Within r2SCAN, TiV5 [C2/m] is found to have a volume of 14.4 Å3/atom.
Within r2SCAN, L12 NiPt3 [Pm-3m] is found to have a volume of 14.3 Å3/atom.
monoclinic manganese gallium germanide Mn₃Ga₄Ge₂ [C2, no. 5] was studied in r2SCAN, where its volume equals 15.1 Å3/atom.
monoclinic hafnium vanadium oxide HfV₂O₆ [C2/m, no. 12] was studied in r2SCAN+U, where its volume equals 13.6 Å3/atom.
Within r2SCAN, monoclinic cobalt vanadium selenide CoV₂Se₄ [C2/m, no. 12] is found to have a volume of 18.9 Å3/atom.
Within r2SCAN, Ca₃Al₂Ge₃O₁₂ garnet is found to have a volume of 11.1 Å3/atom.
monoclinic ScI₂Br [C2/m, no. 12] was studied in r2SCAN+rVV10, where its volume equals 36.2 Å3/atom.
Within r2SCAN, fergusonite YNbO₄ [C2/c, no. 15] is found to have a volume of 12.3 Å3/atom. As measured, it has a volume of 12.22 Å³/atom (diffraction).